15R-ZnS ((0001)-plane biaxial strain: +0.8%) was studied in DFT (r2SCAN) (remark: without LO-TO splitting), where its highest zone-center phonon equals 338 cm⁻¹. Experimentally, unstrained ZnS (F-43m) has a highest zone-centre phonon of 278 cm⁻¹ (at 16 K, by Raman scattering).
Within DFT (LDA), the iridium antimonide IrSb (P6₃/mmc, no. 194) (remark: without LO-TO splitting) is found to have a highest zone-center phonon of 185 cm⁻¹.
the scandium zirconium ruthenium silicide Sc₂ZrRu₃Si₃ (Amm2, no. 38) was studied in DFT-PBEsol, where its phonon-limited resistivity at 300 K equals 44 μΩ cm.
In₂Ga₄PSb₅ (P3m1, no. 156) was studied in HISS, where its theoretical smallest direct gap equals 0.504 eV and its hole mass (harmonic mean over directions) equals 0.162 m_e.
the magnesium cadmium mercury sulfide MgCd₂HgS₄ (I-42m, no. 121) ((001)-plane biaxial strain: +0.5%) was studied in DFT-PBEsol, where its volume equals 24 Å³ per atom.
Within DFT-PBEsol, Zr4CN (Cmmm) is found to have a density of states within about 0.2 eV of the Fermi level of 0.638 states/eV per atom, a shear modulus (Hill average) of 92.50 GPa, a Young's modulus (Hill average) of 236.2 GPa, a Poisson's ratio (Hill average) of 0.277, a longitudinal speed of sound in a polycrystal of 6.694 km/s and a transverse speed of sound in a polycrystal of 3.719 km/s.
Within r2SCAN0, InAl3As2Sb2 (Pm) is found to have a theoretical band gap of 2.3 eV.
Within DFT-PBEsol, the magnesium cadmium zinc sulfide MgCdZn₃S₅ (R3m, no. 160) is found to have a bulk modulus of 69 GPa.
Within DFT (r2SCAN), Au₂GeS₃ (Cmc2₁, no. 36) is found to have a theoretical smallest direct gap of 1.595 eV.
LaGa2Ge2 (I4/mmm) was studied in PET-OMAD-S (machine-learned potential) (remark: without LO-TO splitting), where its highest zone-center phonon equals 220 cm⁻¹.
Within rev-vdW-DF2, intermetallic BaLa₂Pt (R3m, no. 160) is found to have a theoretical band gap of 0.0 eV.
the titanium platinum silicide TiPtSi (F-43m, no. 216) was studied in DFT (LDA), where its formation energy equals -1.0 eV per atom.
Within DFT (r2SCAN), SrB₂O₄ (Cccm, no. 66) is found to have a formation energy of -2.8 eV per atom.
CsMg₄P₂As (P4/mmm, no. 123) was studied in DFT-PBEsol (remark: without LO-TO splitting), where its highest zone-center phonon equals 346 cm⁻¹.
SrCd (Pm-3m) was studied in DFT (LDA) (remark: without LO-TO splitting), where its highest zone-center phonon equals 112 cm⁻¹.
VRuCo2 (P4/mmm) was studied in HISS, where its theoretical band gap equals 0.0 eV.